In1 S2 Ta1 in #194 | DFT-r2SCAN | V/N: 21.0 Å³ per atom
Fe1 Ni1 in #69, uniaxially strained by -1% along [100] | EAM (force field) | V/N: 11.2 Å³ per atom [expt.: unstrained Fe1 Ni1 (P4/mmm): volume 11.49 Å³/atom (diffraction)]
rock-salt PbSe in Fm-3m, -0.5% biaxial strain in the (111) plane | GFN1-xTB (tight binding) | V/N: 25.9 Å³ per atom [expt.: unstrained PbSe (Fm-3m): volume 28.45 Å³/atom (120 K, diffraction)]
HfTiCN in R3m | DFT-PBEsol | V/N: 10.7 Å³ per atom
Ga3 Li1 in #221 | DFT-PBEsol | V/N: 16.2 Å³ per atom
Cd4 Hg1 Te5 in #44, uniaxially strained by +1% along [100] | DFT (LDA) | V/N: 33.4 Å³ per atom
C5 Hf1 Ta2 W2 in #44 | SevenNet-l3i5 (machine-learned potential) | V/N: 11.2 Å³ per atom
Cs1 Li1 Te2 in #194, under 1.5 GPa pressure | DFT-PBEsol | V/N: 35.4 Å³ per atom
NaYBiI in P4/mmm | DFT-PBE | V/N: 32.5 Å³ per atom
La1 Mg1 O4 Sc1 in #107 | MACE-MPA-0+D3(BJ) (machine-learned potential) | V/N: 12.3 Å³ per atom
Cu1 W3 in #10 | EAM (force field) | V/N: 15.4 Å³ per atom
ZnTe in P63mc, +2% biaxial strain in the (0001) plane | Stillinger-Weber (force field) | V/N: 29.0 Å³ per atom [expt.: unstrained ZnTe (F-43m): volume 28.08 Å³/atom (diffraction)]
Mo1 O6 W1 in #38, (001)-plane biaxial strain: +1.6% | DFT-PBE | V/N: 14.7 Å³ per atom
Ag2 Al1 Cu2 in #160, (0001)-plane biaxial strain: -1.6% | DFT-PBEsol | V/N: 14.1 Å³ per atom
ScInGa2O6 in P3m1 | DFT-PBEsol | V/N: 11.6 Å³ per atom
Co3 Si1 Sn3 in #8, (001)-plane biaxial strain: +1% | DFT-r2SCAN | V/N: 16.7 Å³ per atom
Ba2 Ca1 S6 W1 in #87, (001)-plane biaxial strain: -2% | DFT-PBEsol | V/N: 23.6 Å³ per atom
cubic germanium(II) telluride | DFT-PBE | V/N: 27.9 Å³ per atom [expt.: volume 26.81 Å³/atom (diffraction)]
Hf1 Si2 Ti2 in #139, (110)-plane biaxial strain: +1.2% | DFT-PBE | V/N: 16.8 Å³ per atom
C2 Hf1 Zr1 in #166 | DFT-PBE | V/N: 12.8 Å³ per atom
double perovskite caesium silver antimony chloride in #225, uniaxially strained by -2% along [001] | PET-OMAD-S (machine-learned potential) | V/N: 29.4 Å³ per atom [expt.: unstrained Cs2AgSbCl6 (Fm-3m): volume 30.32 Å³/atom (213 K, diffraction)]
K1 Mg1 Sb1 in #129 | PBEsol+D3(BJ) | V/N: 29.4 Å³ per atom [expt.: volume 31.65 Å³/atom (diffraction)]
Mg3 Te8 Zn5 in #25, ordering with Pmm2 symmetry, 25% of pairs unlike | PET-MAD-S 1.6 (machine-learned potential) | V/N: 30.4 Å³ per atom
Ga1 N2 Sb1 in #156 | DFT-PBE | V/N: 17.0 Å³ per atom
Ga1 In1 S2 in #23 | DFT-PBE | V/N: 24.1 Å³ per atom
Co1 In9 K1 Ni1 in #187, (10-10)-plane biaxial strain: -2.4% | PET-MAD-S 1.6 (machine-learned potential) | V/N: 22.8 Å³ per atom
white tin (elemental tin), (110)-plane biaxial strain: -0.5% | DFT-PBEsol | V/N: 26.7 Å³ per atom [expt.: unstrained Sn (I41/amd): volume 27.06 Å³/atom (298 K, diffraction)]
Cd2 Mg2 O7 Zn3 in #160 | SevenNet-0+D3(BJ) (machine-learned potential) | V/N: 13.3 Å³ per atom
Fe1 Mn1 Ni1 in #8, uniaxially strained by +0.75% along [010] | SevenNet-0 (machine-learned potential) | V/N: 10.7 Å³ per atom
Ge3 Si2 Sn1 in #119, (001)-plane biaxial strain: +3% | GFN1-xTB (tight binding) | V/N: 25.1 Å³ per atom
Al3 Mg1 in #65, (001)-plane biaxial strain: -1.5% | MEAM (force field) | V/N: 17.9 Å³ per atom
N2 O1 Si1 Ti1 in #9, uniaxially strained by +1% along [001] | SevenNet-0 (machine-learned potential) | V/N: 14.6 Å³ per atom